1. NbP (P63/mmc): DFT-PBEsol density of states within about 0.2 eV of the Fermi energy 0.674 states/eV per atom
2. Ni2 Pt1 Si4 Ti1 (No. 6), under 10 GPa pressure: DFT-PBE density of states within about 0.2 eV of the Fermi energy 0.527 states/eV per atom
3. Mo1 Na1 O2 (No. 166): DFT-PBEsol density of states within about 0.2 eV of the Fermi energy 0.263 states/eV per atom, ⟨vF⟩ 6.328 10⁵ m/s
4. H-phase Ti₂CS: WC density of states within about 0.2 eV of the Fermi energy 0.267 states/eV per atom
5. Sr2PtO2S2 (Imm2): DFT-PBE (remark: doubtful) density of states within about 0.2 eV of the Fermi energy 0.129 states/eV per atom
6. Si2 Ti1 W1 (No. 25), under biaxial strain of +1% in the (001) plane: DFT (r2SCAN) density of states within about 0.2 eV of the Fermi energy 0.367 states/eV per atom, ⟨vF⟩ 6.537 10⁵ m/s, elastic strain energy 2.804 meV atom⁻¹, half-trace of the in-plane stress tensor (compression negative) 3.072 GPa
7. C3 Nb3 Ta1 (No. 160): DFT-PBE density of states within about 0.2 eV of the Fermi energy 0.350 states/eV per atom
8. Cu1 Ni1 Rh2 (No. 8): DFT-PBEsol density of states within about 0.2 eV of the Fermi energy 1.527 states/eV per atom, ⟨vF⟩ 1.982 10⁵ m/s
9. CsCl-type RuAl: DFT (r2SCAN) density of states within about 0.2 eV of the Fermi energy 0.758 states/eV per atom, ⟨vF⟩ 5.803 10⁵ m/s, Hill-averaged shear modulus GH 118.2 GPa, E_VRH 301.1 GPa, c11 348.7 GPa, c12 158.7 GPa [measured: shear modulus 106 GPa (polycrystal, experimental column of Table 8), Young's modulus 271 GPa (polycrystal, experimental column of Table 8)]
10. TaNbAsP (Imm2): SCAN density of states within about 0.2 eV of the Fermi energy 0.149 states/eV per atom
11. Pt2 Rh1 (No. 164), under biaxial strain of +0.75% in the (0001) plane: DFT-PBE density of states within about 0.2 eV of the Fermi energy 1.921 states/eV per atom, ⟨vF⟩ 3.518 10⁵ m/s, elastic strain energy 1.744 meV atom⁻¹, half-trace of the in-plane stress tensor (compression negative) 2.781 GPa
12. Co1 Sb1 (No. 194), constrained to the CoAs lattice: AM05 density of states within about 0.2 eV of the Fermi energy 0.463 states/eV per atom, ⟨vF⟩ 6.474 10⁵ m/s, largest single-site spin moment (m_max) 0.000 μ_B
13. Ni3 Sb1 (No. 166), constrained to the Ni₃Ru lattice: DFT-PBE density of states within about 0.2 eV of the Fermi energy 1.298 states/eV per atom, ⟨vF⟩ 2.379 10⁵ m/s, degree of spin polarisation around EF -51.69 %, largest single-site spin moment (m_max) 0.523 μ_B
14. Cu1 F2 Na1 (No. 123): r2SCAN+D3(BJ) (remark: doubtful) density of states within about 0.2 eV of the Fermi energy 0.151 states/eV per atom
15. C2 Co6 Ge1 Zn1 (No. 123): DFT-PBE density of states within about 0.2 eV of the Fermi energy 0.572 states/eV per atom
16. Au2 Bi1 (No. 227): TPSS density of states within about 0.2 eV of the Fermi energy 0.225 states/eV per atom
17. P1 W1 (No. 187), ε_[112̄0] = +2%, uniaxial: DFT (r2SCAN) density of states within about 0.2 eV of the Fermi energy 0.390 states/eV per atom, ⟨vF⟩ 6.648 10⁵ m/s
18. Nb1 Si2 Zr1 (No. 71): optB88-vdW density of states within about 0.2 eV of the Fermi energy 0.452 states/eV per atom, ⟨vF⟩ 6.056 10⁵ m/s
19. Al4 Co3 (No. 12): DFT-PBEsol density of states within about 0.2 eV of the Fermi energy 0.891 states/eV per atom
20. WSiC2 (Pmn21), +0.75% biaxial strain in the (010) plane: DFT-PBEsol density of states within about 0.2 eV of the Fermi energy 0.458 states/eV per atom, elastic strain energy 1.349 meV atom⁻¹, half-trace of the in-plane stress tensor (compression negative) 2.726 GPa
21. Cu1 O2 Sn1, 2D form, -1.5% in-plane biaxial strain: DFT-PBE (remark: doubtful) density of states within about 0.2 eV of the Fermi energy 0.237 states/eV per atom, mean normal membrane stress (tension positive) -1.706 N/m
22. H1 N1 Ni2 (No. 115), constrained to the Ni₂NF lattice: DFT (LDA) density of states within about 0.2 eV of the Fermi energy 0.406 states/eV per atom, ⟨vF⟩ 1.997 10⁵ m/s
23. AgPb3 (Pm-3m): DFT-PBE density of states within about 0.2 eV of the Fermi energy 0.583 states/eV per atom, Hill-averaged shear modulus GH 9.81 GPa, E_VRH 27.43 GPa, c11 52.47 GPa, c12 40.62 GPa, c44 13.76 GPa
24. Fe1 Pd3 (No. 139): rSCAN density of states within about 0.2 eV of the Fermi energy 0.543 states/eV per atom, ⟨vF⟩ 3.760 10⁵ m/s, degree of spin polarisation around EF -41.57 %, largest single-site spin moment (m_max) 3.480 μ_B [measured: Fe1 Pd3 (Cu3Au type, Pm-3m): ordered moment 2.86 μB (for Fe)]
25. B2 CoGa: DFT-PBE density of states within about 0.2 eV of the Fermi energy 0.631 states/eV per atom, ⟨vF⟩ 2.637 10⁵ m/s
26. Tl3Mg (P63/mmc), -1.5% uniaxial strain along [11-20]: DFT (LDA) (remark: doubtful) density of states within about 0.2 eV of the Fermi energy 0.453 states/eV per atom
27. Nb1 Ta1 (No. 221), under 4 GPa pressure: vdW-DF-cx density of states within about 0.2 eV of the Fermi energy 1.432 states/eV per atom, ⟨vF⟩ 5.645 10⁵ m/s
28. Cu1 In1 La2 (No. 123): DFT-PBE density of states within about 0.2 eV of the Fermi energy 1.155 states/eV per atom, ⟨vF⟩ 2.556 10⁵ m/s
29. Al1 B1 N1 P1 (No. 8), ε_[001] = -0.5%, uniaxial: revPBE density of states within about 0.2 eV of the Fermi energy 0.132 states/eV per atom, elastic strain energy 0.234 meV atom⁻¹, uniaxial tensile stress (negative in compression) -1.109 GPa
30. Ba1 Cl1 P1 Zr1 (No. 160): PW91 density of states within about 0.2 eV of the Fermi energy 0.387 states/eV per atom, ⟨vF⟩ 2.349 10⁵ m/s
31. B2 ZnY (No. 221): revPBE density of states within about 0.2 eV of the Fermi energy 1.127 states/eV per atom, ⟨vF⟩ 3.047 10⁵ m/s
32. Ta2AgCu3 (P3m1): DFT-PBEsol density of states within about 0.2 eV of the Fermi energy 0.622 states/eV per atom